sodium sulfite (space group P-3, trigonal)
functional: AMSET without the carriers' screening of phonons (r2SCAN's bands fitted to HSE06's, with spin-orbit coupling)
share of polar phonons in the pure crystal's scattering of electrons at 600 K: 99 %
ratio of the best axis's peak power factor with electrons at 600 K by AMSET to the worst axis's at that doping: 1.1
peak power factor with electrons at 600 K by AMSET along the best axis: 1.7 μW/(cm K²)
conductivity with 10¹⁹ electrons per cm³ at 600 K by AMSET: 2 S/cm
mobility with 10¹⁹ electrons per cm³ at 600 K by AMSET: 1 cm²/(V s)

sodium tetrasulfide (space group I-42d, tetragonal)
functional: r²SCAN
shear modulus: 10 GPa
Young's modulus: 25 GPa

rubidium cadmium chloride Rb4CdCl6 (space group R-3c, rhombohedral)
functional: r²SCAN
volume: 32 Å³ per atom
measured: volume 31.61 Å³/atom (diffraction)

lithium scandium selenide Li3Sc5Se8 (space group R-3m, rhombohedral)
functional: anisotropic Eliashberg theory in r2SCAN
superconducting temperature by anisotropic Eliashberg theory in r2SCAN, with any correction for spin-orbit coupling: 0.0 K

AlSe (space group R3m)
functional: HSE
calculated band gap: 1.9 eV

lanthanum zinc oxide La4Zn2O (space group I4/mmm, tetragonal)
functional: r²SCAN
resistivity at 300 K of a square wire 8 nm wide in r2SCAN, with any correction for spin-orbit coupling: 82.5 μΩ cm
Drude lifetime of the electrons at 300 K in r2SCAN, with any correction for spin-orbit coupling: 15.9 fs
phonon-limited resistivity at 77 K by Ziman's formula in r2SCAN, with any correction for spin-orbit coupling: 10.47 μΩ cm
plasma energy in r2SCAN, with any correction for spin-orbit coupling: 2.42 eV
rise of the phonon-limited resistivity with temperature at 300 K: 0.349 % per K
ratio of the highest to the lowest resistivity by direction in r2SCAN, with any correction for spin-orbit coupling: 1.12

gallium chromium oxide GaCrO3 (space group C2/m, monoclinic)
functional: r²SCAN
largest atomic moment: 2.41 μB
magnetisation: 0.00 T
lead of parallel spins over the best other order: -4 meV per magnetic atom

scandium zirconium nitride ScZrN2 (space group P4/mmm, tetragonal), spin-orbit: if heavy
functional: anisotropic Eliashberg theory in r2SCAN
superconducting temperature by anisotropic Eliashberg theory in r2SCAN, with any correction for spin-orbit coupling: 2.1 K

rock-salt barium oxide
functional: PBEsol, with the gap widened to HSE06's
electronic permittivity with the gap widened to HSE06's: 3.7
static permittivity with the gap widened to HSE06's: 161.0

strontium iron oxide Sr4Fe3O10 (space group I4/mmm, tetragonal), (001) slab
functional: r²SCAN
work function: 2.8 eV

kesterite-type copper zinc silicon sulfide
functional: HSE
calculated least direct gap: 3.04 eV
measured: Cu2ZnSiS4 (wurtz-stannite, Pmn21): smallest direct gap 3.48 eV (single crystal, E parallel to c, extrapolated to 0 K, piezoreflectance)

Ho2O3 (space group C2/m)
functional: r2SCAN+rVV10
density: 9.40 g/cm³
energy above competing phases: 20 meV/atom
measured: Ho2O3 (Ia-3): density 8.41 g/cm³